DFT results

With LDA, we obtain for IrN2 [P21/c] a computed bandgap energy of 0.29 eV.

With HSE06, we obtain for an InAl₂P₃(0 1 0) slab [Cc] (17.8-Å-thick slab) a computed bandgap energy of 1.96 eV.

Calculations on Pb₃Sn₂Se₅ [Immm] with PBEsol yield a computed bandgap energy of 0.00 eV.

Calculations on the (110) surface of Sr2ZnPAs [Cmc21] (4.1 Å film) with r²SCAN yield a computed bandgap energy of 1.37 eV.

Calculations on a RaCa₂Sb₂(101̄1) slab [P3̄m1] (11.9-Å-thick slab) with r²SCAN yield a computed bandgap energy of 1.62 eV.

With HSE06, we obtain for a CrB-type TiB(1 0 0) slab (8.1-Å-thick slab) a computed bandgap energy of 0.00 eV. In the lab, bulk TiB (Pnma) shows a band gap of 0 eV (a metal, no gap).

Calculations on AgIn₂Se₃I [P1] with PBEsol yield a computed bandgap energy of 0.34 eV.

With HISS, we obtain for Pb₂SeTe [C2/m] a computed bandgap energy of 1.09 eV. Experimentally, PbSe0.5Te0.5 (alloy, Fm-3m) has a band gap of 0.3 eV (300 K, optical gap).

Calculations on a Ti₃Mo₃Al₂(101̄0) slab [R32] (8.1-Å-thick slab) with r²SCAN yield a computed bandgap energy of 0.00 eV.

Calculations on Al₂SbAs [Cmmm] with sX-LDA yield a computed bandgap energy of 1.24 eV.

Calculations on a TaAgS₂(101̄0) slab [P6₃/mmc] (11.4-Å-thick slab) with HISS+SOC yield a computed bandgap energy of 0.00 eV.

Calculations on a (100)-oriented film of Sc₃SiN (slab thickness of about 9 Å, surface indexed in the ordered cell) with HSE03+SOC yield a computed bandgap energy of 0.00 eV.

With HSE03, we obtain for the (100) surface of Co2Pt [Pnma] (7.7 Å film) a computed bandgap energy of 0.00 eV.

Calculations on La₂CoNiN [P4/mmm] with HSE06 yield a computed bandgap energy of 0.00 eV.

With HSE06, we obtain for a Sc₄ZrN₄(1 0 1) slab [I4/m] (11.4-Å-thick slab) a computed bandgap energy of 0.00 eV.

Calculations on the (110) surface of TaRuAu [I4mm] (11.7 Å film) with HSE06 yield a computed bandgap energy of 0.00 eV.

With r²SCAN, we obtain for the (100) surface of KNa2VO4 [I-42m] (5.7 Å film) a computed bandgap energy of 4.21 eV.

With HISS, we obtain for a Be₂SnSiP₄(1 0 0) slab [I4̄] (7.8-Å-thick slab) a computed bandgap energy of 0.00 eV.

With HSE06, we obtain for GdCuO3 [Pnma] a computed bandgap energy of 1.52 eV.

Calculations on IrB₃ [P6̄m2] with HSE06 yield a computed bandgap energy of 0.00 eV.

With r²SCAN, we obtain for In₆NP₄As [R3] (remark: doubtful: the gap is so narrow that the bands may be crossed or inverted) a computed bandgap energy of 0.08 eV.

With r²SCAN, we obtain for a (101̄0)-oriented film of Ti₂Ge (≈12-Å-thick layer) a computed bandgap energy of 0.00 eV.

Calculations on a BaCa₄Te₅(1 1 0) slab [C2/m] (8.6-Å-thick slab) with HSE06 yield a computed bandgap energy of 2.44 eV.

With r2SCAN+SOC, we obtain for the (100) surface of BaZnAlSi2 [I-4m2] (4.4 Å film) a computed bandgap energy of 0.00 eV.

Calculations on Cu5Zn6 [Immm] with HSE06 yield a computed bandgap energy of 0.00 eV.

Calculations on Ta₃V₃Co₁₀ [Imm2] with HISS yield a computed bandgap energy of 0.00 eV.

Calculations on a SnCoGe(1 1 0) slab [F4̄3m] (10.4-Å-thick slab) with HSEsol yield a computed bandgap energy of 0.00 eV.

With HSE06, we obtain for a (101)-oriented film of Lu₂BiO₂ (about 7 Å thick, orientation given in the ordered crystal's axes, with lanthanum in place of the outermost lutetium) a computed bandgap energy of 0.00 eV.

Calculations on PbHfO₃ [C2/m] with PBEsol yield a computed bandgap energy of 2.13 eV. Experiment gives PbHfO3 (perovskite, Pbam) a band gap of 3.4 eV (optical measurement).

Calculations on the (110) surface of MgZrZn2 [Fm-3m] (6.9 Å film) with HSEsol yield a computed bandgap energy of 0.00 eV.

With HISS, we obtain for the (110) surface of MoAl4 [I4/m] (9.3 Å film) a computed bandgap energy of 0.00 eV.

With HSE06, we obtain for an AlSiO₃(101̄0) slab [P3̄1m] (8.2-Å-thick slab) a computed bandgap energy of 5.09 eV.